Simulation summary

HSE06@PBE run on Sn2GeSiO8 in C2, neutral Ge interstitial, 24-atom cell finished: computed largest eigenvalue gap in the neighborhood of the Fermi level = 2.553 eV, computed E_gap (HOMO-LUMO) = 2.553 eV
PBE run on Sn2TiO4 in P42/mbc, Bi substituting for Ti, 1 in 4 finished: computed largest eigenvalue gap in the neighborhood of the Fermi level = 1.558 eV, computed E_gap (HOMO-LUMO) = 0.000 eV; vs measured: Sn2TiO4 (P42/mbc): optical gap 1.5 eV (roughly, the onset of the photovoltage, at an unstated temperature, by surface photovoltage spectroscopy, on a powder)
B3LYP run on ordered Sc₀.₅In₀.₂₅Al₀.₂₅N in Pmm2, orthorhombic, Ga_Al center, 1 of 4 replaced finished: computed largest eigenvalue gap in the neighborhood of the Fermi level = 2.894 eV, computed E_gap (HOMO-LUMO) = 2.894 eV
HSE06@PBE run on ordered SnGe₀.₅Si₁.₅N₄ in Pm, monoclinic finished: computed largest eigenvalue gap in the neighborhood of the Fermi level = 3.179 eV, computed E_gap (HOMO-LUMO) = 3.179 eV
r2SCAN run on Ge3Si5 in R3m finished: computed largest eigenvalue gap in the neighborhood of the Fermi level = 0.843 eV, computed E_gap (HOMO-LUMO) = 0.843 eV
PBE run on BAs in I-4m2, C substituting for B, under -0.8% of biaxial strain in the (001) plane, 6.25% C finished: computed largest eigenvalue gap in the neighborhood of the Fermi level = 0.844 eV, computed E_gap (HOMO-LUMO) = 0.000 eV; vs measured: undoped BAs (cubic (zinc blende), F-43m): band gap 1.82 eV (single crystal, 300 K, UV-visible absorption)
HSE06@PBE run on TlInP2S7 in C2, Ge substituting for P, 25% Ge (remark: doubtful) finished: computed largest eigenvalue gap in the neighborhood of the Fermi level = 1.430 eV
PBE0@PBE run on matlockite (PbFCl) in P4/nmm, tetragonal, I_Cl center, 1 of 8 replaced finished: computed largest eigenvalue gap in the neighborhood of the Fermi level = 4.624 eV, computed E_gap (HOMO-LUMO) = 4.624 eV; vs measured: undoped PbFCl (P4/nmm): band gap 5.2 eV (single crystal, reflection spectroscopy)
PBEsol run on zinc-blende AlP in F-43m, cubic, In_Al center, 1 of 16 replaced finished: computed largest eigenvalue gap in the neighborhood of the Fermi level = 1.464 eV, computed E_gap (HOMO-LUMO) = 1.464 eV; vs measured: undoped AlP (F-43m): band gap 2.45 eV (300 K)
PBE0 run on ordered Zr₀.₇₅Ti₀.₂₅O₂ in I-42m, tetragonal finished: computed largest eigenvalue gap in the neighborhood of the Fermi level = 5.860 eV, computed E_gap (HOMO-LUMO) = 5.860 eV
HSE06 run on ordered Hf₀.₅Zr₀.₂₅Ti₀.₂₅O₂ in Pm, monoclinic finished: computed largest eigenvalue gap in the neighborhood of the Fermi level = 4.705 eV, computed E_gap (HOMO-LUMO) = 4.705 eV
HSE03 run on Ge₇Si₅ in P3m1, trigonal, Bi_Si center (site 4 of 5), 1 of 15 replaced finished: computed largest eigenvalue gap in the neighborhood of the Fermi level = 0.290 eV, highest spin magnetic moment among all atomic sites = 0.054 Bohr magnetons
HSE06 run on In2GaP3 in P3m1, Si substituting for P (site 5 of 6), 16.7% Si finished: computed largest eigenvalue gap in the neighborhood of the Fermi level = 0.330 eV, computed E_gap (HOMO-LUMO) = 0.000 eV
r2SCAN run on K₂GeAs₂ in Ibam, orthorhombic, V_As (q = 0) center, supercell size: 30 atoms finished: computed largest eigenvalue gap in the neighborhood of the Fermi level = 0.509 eV, computed E_gap (HOMO-LUMO) = 0.371 eV
PBE0 run on ordered Mg₀.₈Zn₀.₂O in C2/m, monoclinic finished: computed largest eigenvalue gap in the neighborhood of the Fermi level = 6.091 eV, computed E_gap (HOMO-LUMO) = 6.091 eV
PBE run on andalusite (Al₂SiO₅), Oᵢ (q = 0) center, supercell size: 32 atoms finished: computed largest eigenvalue gap in the neighborhood of the Fermi level = 2.971 eV, computed E_gap (HOMO-LUMO) = 2.971 eV; vs measured: undoped Al2SiO5 (andalusite, Pnnm): band gap 9.2 eV (300 K, normal-incidence specular reflectance)
LDA run on ordered Ge₂.₅Si₀.₅N₄ in I-4, tetragonal finished: computed largest eigenvalue gap in the neighborhood of the Fermi level = 2.285 eV, computed E_gap (HOMO-LUMO) = 2.285 eV
PBE+D3 run on CuBi2LaSe5 in P3m1, Sb substituting for Se (site 5 of 5), 1 in 20 finished: computed largest eigenvalue gap in the neighborhood of the Fermi level = 0.212 eV, computed E_gap (HOMO-LUMO) = 0.000 eV
PBE run on monoclinic HfO₂ in P2₁/c, monoclinic, N_O center (3-fold site), with 12.5% nitrogen finished: computed largest eigenvalue gap in the neighborhood of the Fermi level = 2.458 eV, computed E_gap (HOMO-LUMO) = 0.328 eV; vs measured: undoped HfO2 (monoclinic, P21/c): band gap 6.0 eV (approximate)
HSE06 run on barium lead titanium oxide (BaPbTi₂O₆) in Pmm2, orthorhombic, N_O center (site 4 of 4), with 16.7% nitrogen (remark: doubtful) finished: computed largest eigenvalue gap in the neighborhood of the Fermi level = 0.308 eV
PBE run on potassium tin chloride (KSn₂Cl₅) in Fmmm, orthorhombic, Liᵢ (q = 0) center, supercell size: 32 atoms (remark: doubtful) finished: computed largest eigenvalue gap in the neighborhood of the Fermi level = 2.101 eV, computed E_gap (HOMO-LUMO) = 0.448 eV
HSE06 run on YScSi₂O₇ in C2/m, monoclinic finished: computed largest eigenvalue gap in the neighborhood of the Fermi level = 6.587 eV, computed E_gap (HOMO-LUMO) = 6.587 eV
LDA run on ordered GaP₀.₇₅As₀.₂₅ in P-4m2, tetragonal, Si_Ga center (next to 4 P), 1 of 16 replaced finished: computed largest eigenvalue gap in the neighborhood of the Fermi level = 0.931 eV, computed E_gap (HOMO-LUMO) = 0.000 eV; vs measured: GaP0.75As0.25 (alloy, F-43m): band gap 2.12 eV (300 K, indirect, single-crystal epitaxial film, optical measurement)
SCAN run on ordered Cd₀.₅Zn₀.₅O in P-4m2, tetragonal finished: computed largest eigenvalue gap in the neighborhood of the Fermi level = 0.296 eV, computed E_gap (HOMO-LUMO) = 0.296 eV